Crystal & Symmetry & Case & Theory & Remark & Result & measured \\
\hline
zirconium(II) oxide & P4/nmm & - & GGA-PBEsol & - & D(E) averaged from about 0.2 eV below to about 0.2 eV above EF 0.253 states/eV per atom; mean magnitude of the group velocity on the Fermi surface 5.111 10⁵ m/s & - \\
Ti5Ga & Cmmm & +3% uniaxial strain along [001] & r2SCAN meta-GGA & - & D(E) averaged from about 0.2 eV below to about 0.2 eV above EF 1.232 states/eV per atom & - \\
magnesium zirconium copper germanide Mg₂ZrCu₄Ge & P4/mmm & - & OFR2 & - & D(E) averaged from about 0.2 eV below to about 0.2 eV above EF 0.379 states/eV per atom & - \\
La-Mg-Pd-Zn compound LaMgPd₂Zn & I4̄m2 & in the SrMgPd₂Zn lattice & r2SCAN+SOC & - & D(E) averaged from about 0.2 eV below to about 0.2 eV above EF 0.503 states/eV per atom & - \\
CrB-type VB & Cmcm & -1.2% biaxial strain in the (100) plane & GGA-PBEsol & - & D(E) averaged from about 0.2 eV below to about 0.2 eV above EF 0.293 states/eV per atom; mean magnitude of the group velocity on the Fermi surface 4.073 10⁵ m/s; E_strain 5.356 meV per atom; average in-plane normal stress (+ tensile, − compressive) -8.253 GPa & - \\
Sc-Ag-Zn compound Sc₃Ag₂Zn & P4/mmm & - & GGA-PBEsol & - & D(E) averaged from about 0.2 eV below to about 0.2 eV above EF 0.881 states/eV per atom; arithmetic mean of the Voigt and Reuss shear moduli 37.83 GPa; VRH-averaged elastic modulus E 99.36 GPa; elastic modulus C11 117.3 GPa; elastic modulus C12 73.13 GPa; elastic modulus C13 75.38 GPa & - \\
trinickel silicide & I4/mmm & in the Ni₃Ge lattice & r2SCAN+rVV10 & - & D(E) averaged from about 0.2 eV below to about 0.2 eV above EF 0.669 states/eV per atom; mean magnitude of the group velocity on the Fermi surface 3.528 10⁵ m/s; highest spin magnetic moment among all atomic sites 0.000 Bohr magnetons & - \\
MnP-type platinum monogermanide & - & (100) plane strained biaxially by +0.75% & r2SCAN meta-GGA & - & D(E) averaged from about 0.2 eV below to about 0.2 eV above EF 0.248 states/eV per atom; E_strain 1.163 meV per atom; average in-plane normal stress (+ tensile, − compressive) 1.541 GPa & - \\
HfSi & Cmcm & - & DFT-LDA & - & D(E) averaged from about 0.2 eV below to about 0.2 eV above EF 0.249 states/eV per atom; E − E(Pnma) 1.55 meV per atom & - \\
Ti3Mo2Ni & P4/mmm & - & HSE06 hybrid DFT & - & D(E) averaged from about 0.2 eV below to about 0.2 eV above EF 0.754 states/eV per atom & - \\
TaMoS₃Te & P3m1 & (0001)-plane biaxial strain: +2%, cell clamped out of plane & r2SCAN+SOC & doubtful: a missing or small moment may come from starting with too little spin, or none & D(E) averaged from about 0.2 eV below to about 0.2 eV above EF 0.481 states/eV per atom; highest spin magnetic moment among all atomic sites 0.025 Bohr magnetons & - \\
Y2IrCuC & P4/mmm & - & r2SCAN+SOC & - & D(E) averaged from about 0.2 eV below to about 0.2 eV above EF 0.288 states/eV per atom & - \\
Cu-Pt-Al compound CuPtAl₂ & Cmmm & in the IrPtAl₂ lattice & r2SCAN meta-GGA & - & D(E) averaged from about 0.2 eV below to about 0.2 eV above EF 0.255 states/eV per atom; mean magnitude of the group velocity on the Fermi surface 8.716 10⁵ m/s; direction-averaged ωp 6.763 eV; ρ0λ averaged over transport directions 11.12 10⁻¹⁶ Ω m² & - \\
BaSrPt2As2 & P-3m1 & - & optB88-vdW & - & D(E) averaged from about 0.2 eV below to about 0.2 eV above EF 0.756 states/eV per atom & - \\
SrRhGeSi₂ & I4mm & - & HSEsol & - & D(E) averaged from about 0.2 eV below to about 0.2 eV above EF 0.296 states/eV per atom & - \\
CaPdAlSi2 & I-4m2 & +1.2% biaxial strain in the (100) plane & MS0 & - & D(E) averaged from about 0.2 eV below to about 0.2 eV above EF 0.214 states/eV per atom; E_strain 3.407 meV per atom; average in-plane normal stress (+ tensile, − compressive) 2.512 GPa & - \\
W-Mo-Pt-Ni compound WMoPtNi & Pmmm & - & HSEsol & - & D(E) averaged from about 0.2 eV below to about 0.2 eV above EF 0.567 states/eV per atom; mean magnitude of the group velocity on the Fermi surface 4.197 10⁵ m/s & - \\
Sc₂GeTe & R3m & - & r2SCAN meta-GGA & - & D(E) averaged from about 0.2 eV below to about 0.2 eV above EF 0.181 states/eV per atom; mean magnitude of the group velocity on the Fermi surface 3.954 10⁵ m/s; direction-averaged ωp 1.833 eV; ħω_p,ab 1.581 eV; Drude plasma energy ħω_p along the c axis 2.252 eV; ρ0λ averaged over transport directions 69.46 10⁻¹⁶ Ω m² & - \\
MgYAu4 & F-43m & - & BEEF-vdW & - & D(E) averaged from about 0.2 eV below to about 0.2 eV above EF 0.584 states/eV per atom; arithmetic mean of the Voigt and Reuss shear moduli 26.10 GPa; VRH-averaged elastic modulus E 71.59 GPa; elastic modulus C11 116.2 GPa; elastic modulus C12 81.03 GPa; elastic modulus C44 33.99 GPa & - \\
Ge₂PtS₂Te & P3m1 & - & HSEsol+SOC & - & D(E) averaged from about 0.2 eV below to about 0.2 eV above EF 0.501 states/eV per atom & - \\
copper iron diselenide & P4̄m2 & - & r2SCAN+rVV10 & not the ground state & D(E) averaged from about 0.2 eV below to about 0.2 eV above EF 0.548 states/eV per atom; mean magnitude of the group velocity on the Fermi surface 2.914 10⁵ m/s; spin polarisation in the vicinity of the Fermi level -0.60 %; highest spin magnetic moment among all atomic sites 3.458 Bohr magnetons & - \\
manganese cobalt germanide MnCo₂Ge & Fm3̄m & under 5 GPa & optB88-vdW+SOC & - & D(E) averaged from about 0.2 eV below to about 0.2 eV above EF 0.302 states/eV per atom; highest spin magnetic moment among all atomic sites 2.972 Bohr magnetons; largest absolute orbital contribution to an atom's magnetic moment 0.028 Bohr magnetons & MnCo2Ge (Fm-3m) at ambient pressure: ordered moment = 3.25 μB (for Mn, XMCD) \\
Ta-Au compound TaAu₃ & P6̄m2 & - & HSE12s & - & D(E) averaged from about 0.2 eV below to about 0.2 eV above EF 0.348 states/eV per atom; mean magnitude of the group velocity on the Fermi surface 7.027 10⁵ m/s; E − E(P4/mmm) 46.62 meV per atom & - \\
Hf-Zn-Cd compound Hf₂ZnCd & P4/mmm & in the Hf₂ZnIn lattice & HSE06 hybrid DFT & - & D(E) averaged from about 0.2 eV below to about 0.2 eV above EF 0.678 states/eV per atom; mean magnitude of the group velocity on the Fermi surface 4.416 10⁵ m/s & - \\